Calculated properties

[GGA-PBE] YAlSi(110) (space group Cmcm, #63), 3.7 Å film: calculated electronic band gap = 0.00 eV
[GGA-PBEsol] Nb2CN(100) (space group Imm2, #44), 6.0 Å film: mean nearest-neighbour distance = 2.071 Å, distance between the top and bottom atomic planes of the slab = 4.537 Å, smallest interatomic separation = 1.987 Å
[HSE] MgZnO2 (space group P3m1, #156), nitrogen replacing oxygen (N_O) (site 1 of 8), 12.5% N: calculated largest spacing between adjacent energy levels near the Fermi level = 1.459 eV, calculated ε(lowest unoccupied) − ε(highest occupied) = 0.000 eV; vs observed: MgZnO2 (alloy, P63mc): band gap 4.5 eV (film)
[HSE06@PBE] ZnTe (space group F-43m, #216): calculated electronic band gap = 2.08 eV; vs observed: band gap 2.3 eV (300 K)